formula, space group, case, lab value, method, remark, result
Cl6 Pb1 Ti1, #51, -, -, DFT (LDA), -, magnetic moment per atom 0.03 μ_B/atom
As2 Ni6 P1, #174, "biaxial ε_∥ = +0.75%, (0001) plane", -, SevenNet-l3i5 (machine-learned potential), -, volume 12.1 Å^3/atom
cubic perovskite PbSnO₃, -, -, PbSnO3 (Fd-3m): volume 15.39 Å³/atom (diffraction), DFT-r2SCAN, -, volume 13.5 Å^3/atom
TiCl2, -, "sheet, on the lattice of TiS2", -, DFT (LDA), -, work function 4.18 eV
C1 Ge1 Sn2, #31, at a pressure of 2 GPa, -, DFT-PBEsol, -, calculated electronic band gap 0.00 eV
Ge2 Si1 Zr1, #156, -, -, DFT-PBEsol, -, formation enthalpy 0.21 eV per atom
CdMgTe2, P3m1, +1.6% biaxial strain in the (0001) plane, -, DFT-PBEsol, -, a-axis length 4.649 Å; c-axis length 7.362 Å; theoretical density 4.723 g/cc; average distance from each atom to its closest neighbor 2.809 Å; distance from magnesium to the closest atom in its first coordination shell 2.802 Å; longest Mg–neighbour distance in the first coordination sphere 2.809 Å
Ge2 S1 Se1, #31, -, -, rev-vdW-DF2, without LO-TO splitting, top zone-centre optical mode 291 cm⁻¹
Ge1 O8 Si1 Zn4, #82, -, -, SevenNet-0 (machine-learned potential), -, formation enthalpy -1.82 eV per atom
Si4 Ti3 Zr1, #9, "biaxially strained by +1.5% in the (001) plane, cell otherwise fixed", -, DFT-PBEsol, -, DOS near E_F (about ±0.4 eV) 0.434 states/eV per atom
Cr1 Cu1 O2, #12, "biaxially strained by +1% in the (001) plane, cell otherwise fixed", -, mBJ, -, magnetic moment per atom 0.00 μ_B/atom
Ge2 Mg1 O4 Sn1, #107, -, -, rev-vdW-DF2, -, volume 15.5 Å^3/atom
N1 Na1 O2, #44, uniaxially strained by +0.8% along [010], -, DFT-PBEsol, -, elastic strain energy 0.091 meV atom⁻¹; σ_uniaxial (tensile > 0) 0.416 GPa
ZnInGaTe4, C2, "+3% biaxial strain in the (001) plane, other dimensions held", -, DFT-PBEsol, doubtful: it relaxed to a cell whose proportions differ from the given one's by over 8%, direction-averaged hole mass m_h (harmonic mean) 0.178 m₀; elastic strain energy 12.34 meV atom⁻¹; mean in-plane stress (negative in compression) 2.022 GPa
Al2 In2 N3 P1, #25, uniaxially strained by +1.5% along [100], -, DFT (LDA), -, DOS near E_F (about ±0.2 eV) 0.071 states/eV per atom; elastic strain energy 1.535 meV atom⁻¹; σ_uniaxial (tensile > 0) 2.265 GPa
CuBiPCl, P3m1, -, -, PBE+D3(BJ), -, direction-averaged hole mass m_h (harmonic mean) 0.541 m₀